Compound & Symmetry & Functional & Remark & ω$_{max}$(Γ) [cm^-1] & measured \\
\hline
SnS2 & Ibam & PET-OMAD-S+D3(BJ) (machine-learned potential) & without LO-TO splitting & 397 & SnS2 (P-3m1): highest zone-centre phonon = 339 cm⁻¹ (single crystal, room-temperature far-infrared reflectivity) \\
SbNS$_2$Cl$_6$ & Immm & rVV10 & without LO-TO splitting & 1465 & - \\